First-principles data

We ran r2SCAN+rVV10 on a (110)-oriented surface of tetragonal Mg5Bi2Se2 in I-42d and found that its specific surface energy is 0.58 J/m2.
We ran r2SCAN+rVV10 on a (10-1)-oriented surface of monoclinic RuOsTe4 in P2/m (remark: may be polar) and found that its specific surface energy is 1.34 J/m2.
When rhombohedral WAsS in R-3m is calculated with HSE06, the calculated min. direct gap is 1.22 eV and the calculated SOC-corrected band gap is 0.64 eV.
We ran r2SCAN on rhombohedral Zr3Pt2N2 in R-3m and found that its D_calc is 11.12 g/cm^3, its cohesive energy per atom is 6.74 eV atom⁻¹ and its density of states at the Fermi energy is 0.531 per eV per atom.
When triclinic ZnScGaTiO6 in P-1 is calculated with a fit to the RPA's screening (on r2SCAN's bands), the range-separation parameter is 1.42 Å⁻¹.
We ran r2SCAN on the (100) surface of PbSiO4 in I41/amd and found that its specific surface energy is 0.75 J/m2.
When trigonal Bi2In2Se5 in P-3m1 is calculated with r2SCAN+rVV10, the shear modulus is 19 GPa and the elastic modulus is 50 GPa.
When V2MoC3 in C2/m is calculated with r2SCAN, the net magnetic moment μ is 0.00 μB/atom.
When tetragonal NaNb8In in P4/nmm is calculated with r2SCAN+rVV10, the ΔE_f is -0.01 eV atom⁻¹.
When Mn6Ga2Al5Sn in P4/nmm is calculated with r2SCAN, the calculated energy band gap is 0.00 eV.
When Sc2Hg4Zn in P4/mmm is calculated with PBEsol (remark: the magnetic order is undecided), the net magnetic moment μ is 0.09 μB/atom.
We ran HSE06 on V2O(PO4) in I41/amd and found that its calculated energy band gap is 0.00 eV. In experiments on V2O(PO4) (C2/c), the band gap is 0.48 eV (thermal activation of resistivity).
When cubic La3SbN in Pm-3m is calculated with r2SCAN, the energy relative to competing phases is 44 meV atom⁻¹ and the density of states at the Fermi energy is 0.77 per eV per atom.
We ran r2SCAN on monoclinic Al2V4O13 in C2/m and found that its shear modulus is 62 GPa and its elastic modulus is 156 GPa.
We ran HSE06 on monoclinic TbLuBr3 in C2/m (remark: 4f levels left out) and found that its calculated min. direct gap is 1.30 eV.
When chalcopyrite AgInS2 in I-42d is calculated with DD-r2SCANH with spin-orbit coupling, the calculated energy band gap is 1.74 eV. Measurements on AgInS2 (I-42d) find a band gap of 1.9 eV (chalcopyrite, 298 K, low-temperature form).
We ran r2SCAN on CsTi24Ta6Ga9C18O6 in P-62m and found that its ΔE_f is -1.21 eV atom⁻¹.
When the (01-12) surface of CaSnF6 in R-3 (against: Si) is calculated with HSE06, as a correction to r2SCAN, the IP_HSE06 is 11.81 eV and the EA (HSE06) is 3.68 eV.
When GaTiV2N2 in P63/mmc (compare: mixture) is calculated with PBEsol against the same mixture relaxed again, the formation energy with respect to competing phases (PBEsol) is -21 meV atom⁻¹.
When Mg3V2O8 in Cmce is calculated with r2SCAN+rVV10, the net magnetic moment μ is 0.00 μB/atom.
When a (010)-oriented surface of orthorhombic La2PbBi in Cmcm is calculated with r2SCAN (remark: on the La side of (010), next to La and Pb), the r2SCAN N2(g) dissociative chemisorption barrier is 0.76 eV and the r2SCAN dissociative adsorption energy of N2 (adjacent fragments) is -1.66 eV.
When monoclinic MnVO4 in C2/c is calculated with r2SCAN+U, the largest local moment is 3.33 μB, the net magnetization is 0.00 T and the magnetic energy difference ΔE = E_other − E_FM (lowest-energy other order) is -2 meV per magnetic atom.
When orthorhombic SrSnO3 in Pnma is calculated with HSE06, the ΔE_f is -2.27 eV atom⁻¹.
We ran r2SCAN on Ca2Ru3O8 in R3m and found that its ΔE_f is -1.83 eV atom⁻¹.